Simulation summary

PBEsol gives La₂Pd₂PSbO₂ (P4mm) (same cell size and shape as La₂Pd₂PAsO₂) (remark: without LO-TO splitting) a maximum zone-center phonon frequency (no LO-TO splitting) of 395 cm⁻¹. PBEsol gives ordered Ge₀.₅Si₀.₅C (P4̄m2) (remark: without LO-TO splitting) a maximum zone-center phonon frequency (no LO-TO splitting) of 778 cm⁻¹. PBEsol predicts that pyrite-type PtSb₂ (Pa3̄) ((001)-plane biaxial strain: -2.25%, cell clamped out of plane) (remark: without LO-TO splitting) has a maximum zone-center phonon frequency (no LO-TO splitting) of 212 cm⁻¹. In experiments on unstrained PtSb2 (Pa-3), the highest zone-centre phonon is 202 cm⁻¹ (single crystal, 295 K, far-infrared reflectivity). PBEsol predicts that SrSiTeO₆ (P6̄c2) (same cell size and shape as BaSiTeO₆) (remark: without LO-TO splitting) has a maximum zone-center phonon frequency (no LO-TO splitting) of 768 cm⁻¹. optPBE-vdW predicts that TaW (Fd-3m) (remark: without LO-TO splitting) has a maximum zone-center phonon frequency (no LO-TO splitting) of 190 cm⁻¹. LDA gives CsZnBiBr₆ (P312) (remark: without LO-TO splitting) a maximum zone-center phonon frequency (no LO-TO splitting) of 178 cm⁻¹. LDA gives ZnSnBi₂ (R3m) (remark: without LO-TO splitting) a maximum zone-center phonon frequency (no LO-TO splitting) of 188 cm⁻¹. rVV10 predicts that HfPt₂Se₅Te (Cm) (remark: without LO-TO splitting) has a maximum zone-center phonon frequency (no LO-TO splitting) of 224 cm⁻¹. PBEsol predicts that In4PAs2Sb (P-42m) (remark: without LO-TO splitting) has a maximum zone-center phonon frequency (no LO-TO splitting) of 284 cm⁻¹. r²SCAN predicts that Fe2NiRu5 (I4/mmm) (remark: without LO-TO splitting) has a maximum zone-center phonon frequency (no LO-TO splitting) of 248 cm⁻¹. PBEsol gives Hf₃AgCu₂ (P4/mmm) (remark: without LO-TO splitting) a maximum zone-center phonon frequency (no LO-TO splitting) of 152 cm⁻¹. MACE-MPA-0 (machine-learned potential) gives Sn₂Ge₂SSe₃ (R3m) (ε_[112̄0] = -1.5%, uniaxial) (remark: without LO-TO splitting) a maximum zone-center phonon frequency (no LO-TO splitting) of 225 cm⁻¹. HSE06 predicts that double perovskite Ca₃WO₆ ((100)-plane biaxial strain: +2.4%, cell clamped out of plane) (remark: without LO-TO splitting) has a maximum zone-center phonon frequency (no LO-TO splitting) of 801 cm⁻¹. Experimentally, unstrained Ca3WO6 (P21/c) has a highest zone-centre phonon of 811 cm⁻¹ (powder, Raman). SevenNet-l3i5+D3(BJ) (machine-learned potential) gives In₄GaP₂Sb₃ (R3m) ((0001) in-plane biaxial strain of -2%) (remark: without LO-TO splitting) a maximum zone-center phonon frequency (no LO-TO splitting) of 362 cm⁻¹. rVV10 gives SnPbGe₂Te₆ (P312) ((0001) in-plane biaxial strain of +0.5%) (remark: without LO-TO splitting) a maximum zone-center phonon frequency (no LO-TO splitting) of 245 cm⁻¹. PBEsol gives Cd5HgS4Se2 (P-3m1) (remark: without LO-TO splitting) a maximum zone-center phonon frequency (no LO-TO splitting) of 249 cm⁻¹.